{"compound": "hexagonal TiSiC2", "space_group": "P6_3mc", "method": "GGA-PBE", "formation energy [eV atom⁻¹]": -0.14}
{"compound": "TaSi7C8", "space_group": "R3m", "method": "PET-OMat-S (machine-learned potential)", "mean atomic volume [Å³/atom]": 11.0}
{"compound": "trigonal ordered WSe1.5Te0.5", "space_group": "P3m1", "method": "PBE+rVV10L", "formation energy [eV atom⁻¹]": -0.40}
{"compound": "monoclinic Ta5SbAs3", "space_group": "Cm", "system": "+1% biaxial strain in the (001) plane", "method": "CHGNet 0.3.0 (machine-learned potential)", "mean atomic volume [Å³/atom]": 19.8}
{"compound": "Pb2In2Se5", "space_group": "P-3m1", "method": "DFT-LDA", "calculated band gap [eV]": 0.00}
{"compound": "tetragonal SnBiSbS4", "space_group": "I-4m2", "method": "GGA-PBEsol", "lattice parameter along the a axis [Å]": 5.580, "c-axis length [Å]": 11.14, "ρ_calc [g cm⁻³]": 5.531, "mean nearest-neighbor separation [Å]": 2.754}
{"compound": "tetragonal ZrNbO4", "space_group": "P-4m2", "system": "+0.75% biaxial strain in the (001) plane", "method": "GGA-PBEsol", "mean atomic volume [Å³/atom]": 10.8}
{"compound": "YV4Mn3O12", "space_group": "C2/m", "method": "PBE+U", "total magnetic moment per atom [μB/atom]": 0.10}
{"compound": "YBa2Cu3O7", "space_group": "Pmmm", "method": "GGA-PBEsol", "mean atomic volume [Å³/atom]": 13.0, "measured": "volume = 13.24 Å³/atom (diffraction)"}
{"compound": "θ-CuGa2", "system": "+4.5% biaxial strain in the (001) plane, other dimensions held", "method": "DFT-LDA", "mean nearest-neighbor separation [Å]": 2.552, "shortest Ga–neighbor distance in the first coordination shell [Å]": 2.534, "d_max from Ga to its first coordination shell [Å]": 2.915}
{"compound": "Cs2ZrI6", "space_group": "Fm-3m", "method": "DFT-LDA", "calculated band gap [eV]": 1.48}
{"compound": "orthorhombic Co3Ni2Ge2Si3", "space_group": "Cmmm", "method": "PET-OMat-S (machine-learned potential)", "remark": "doubtful: it includes the strain energy of another functional's geometry", "formation energy [eV atom⁻¹]": -0.29}
{"compound": "FePtNi6", "space_group": "P4/mmm", "method": "LAK", "remark": "doubtful: it includes the strain energy of another functional's geometry", "formation energy [eV atom⁻¹]": -0.07}
{"compound": "monoclinic ordered Si2.5Ge0.5Sb4", "space_group": "Pm", "method": "GGA-PBE", "DOS within ~0.4 eV of EF [states/eV per atom]": 0.318}
{"compound": "rhombohedral SrFe2TiO6", "space_group": "R32", "method": "SevenNet-l3i5 (machine-learned potential)", "lowest ω_opt(Γ) (< 0 if imaginary) [cm-1]": -287.1}
{"compound": "Pb2CoZnSe4", "space_group": "P4/mmm", "method": "revTPSS", "remark": "doubtful", "largest atomic spin magnetic moment [Bohr magnetons]": 1.366}
{"compound": "monoclinic ordered Nb0.5Ta0.5Al3", "space_group": "C2/m", "system": "-2% biaxial strain in the (001) plane", "method": "GGA-PBE", "lattice parameter along the a axis [Å]": 9.239, "lattice parameter b [Å]": 3.779, "c-axis length [Å]": 7.769, "ρ_calc [g cm⁻³]": 5.819, "mean nearest-neighbor separation [Å]": 2.706, "shortest Al–neighbor distance in the first coordination shell [Å]": 2.702}
{"compound": "tetragonal Ca2PbP2", "space_group": "P-4m2", "method": "rSCAN", "remark": "doubtful", "effective mass of electrons [mₑ]": 0.50}
{"compound": "orthorhombic Si4C3Ge", "space_group": "Amm2", "system": "+2.4% uniaxial strain along [010]", "method": "AM05", "DOS within ~0.2 eV of EF [states/eV per atom]": 0.102}
{"compound": "6H-SiC", "space_group": "P6_3mc", "system": "-1% biaxial strain in the (10-10) plane", "method": "Tersoff (force field)", "mean atomic volume [Å³/atom]": 10.2, "measured": "unstrained SiC (6-layer polytype, P63mc): volume = 10.36 Å³/atom (diffraction)"}
{"compound": "trigonal MgZn2O3", "space_group": "P3m1", "system": "-3% uniaxial strain along [1-100]", "method": "GGA-PBEsol", "mean atomic volume [Å³/atom]": 11.8}
{"compound": "orthorhombic ordered MoS1.5Se0.5", "space_group": "Pmm2", "method": "GGA-PBE", "calculated band gap [eV]": 0.74, "measured": "MoS1.5Se0.5 (alloy, P63/mmc): optical gap = 1.79 eV (1 layer, photoluminescence)"}
{"compound": "monoclinic TiMoCN", "space_group": "Cm", "system": "-3.6% biaxial strain in the (001) plane", "method": "GGA-PBEsol", "d_max from C to its first coordination shell [Å]": 2.113, "strain perpendicular to the (001) plane [%]": 2.085}
{"compound": "tetragonal Hf3GeO8", "space_group": "P-4m2", "method": "GGA-PBEsol", "calculated band gap [eV]": 1.07}